Simulation summary

crystal; space group; system; functional; remark; cell volume per atom [Å3/atom]; lab value
InAl2As3; I-4m2; -; MACE-MPA-0 (machine-learned potential); -; 25.3; -
trigonal CaTlO₆Br; P312, no. 149; -; GAM; -; 14.1; -
1T-TiSe2; P-3m1; -; r2SCAN+rVV10; -; 22.0; volume 21.60 Å³/atom (diffraction)
rhombohedral AuInS₂; R-3m, no. 166; -; LDA; -; 22.8; -
monoclinic SbNS₂F₆; C2/m, no. 12; at 2 GPa; PET-OMat-S+D3(BJ) (machine-learned potential); -; 15.3; -
orthorhombic Nb₅Pt; Cmmm, no. 65; -; r2SCAN; -; 17.4; -
cubic Sc₃InN₄; Pm-3m, no. 221; at 5 GPa; optB86b-vdW; -; 11.5; -
SrNi2Sb2; P-3m1; -; r2SCAN; -; 23.5; -
rhombohedral Sr₂RuGa; R3m, no. 160; -; r2SCAN; -; 33.0; -
triclinic CaHgAs; P-1, no. 2; -; r2SCAN+rVV10+SOC; -; 25.1; -
rhombohedral HgSc₄Sb₄S; R3m, no. 160; -; mBEEF; -; 34.8; -
monoclinic MgPb₃Sn₂Te₆; C2/m, no. 12; at 8 GPa; r2SCAN; -; 28.5; -
tetragonal CaMgPt₂Al; I-4m2, no. 119; -; PBEsol; -; 19.2; -
L12 PtPd₃; -; -1% biaxial strain parallel to (001); HSE06; -; 14.9; -
tetragonal EuBi₂O₄I; P4/mmm, no. 123; -; MACE-MPA-0 (machine-learned potential); -; 19.4; volume 18.52 Å³/atom (diffraction)
L12 Mn3Ge; Pm-3m; +1.2% uniaxial strain along [001]; r2SCAN; -; 13.6; -
trigonal Ta₂ZrV₂N₅; P3m1, no. 156; -; HSE06; -; 10.0; -
monoclinic Sr₂Pd₂Au₂Si₃Ge; C2, no. 5; -; PBEsol; -; 19.0; -
monoclinic Cs₂BiSbN₂; Cm, no. 8; -; HSE06; doubtful: it relaxed to a cell whose proportions differ from the given one's by over 8%; 41.9; -
eta-AuSn₄; Ccce, no. 68; -0.8% biaxial strain parallel to (001); PBEsol; -; 24.7; unstrained AuSn4 (Aea2): volume 24.84 Å³/atom (diffraction)
tetragonal ZrNbTi₂Ge₂; I4mm, no. 107; -; PBEsol; -; 16.7; -
rhombohedral TiCuAl₂; R3m, no. 160; -; optB86b-vdW; -; 15.0; -
WN; Pm-3m; -1% biaxial strain in the (001) plane; LAK; -; 11.6; unstrained WN (P-6m2): volume 10.23 Å³/atom (diffraction)
cubic MnFe₃; Pm-3m, no. 221; -; PBEsol; doubtful; 10.4; -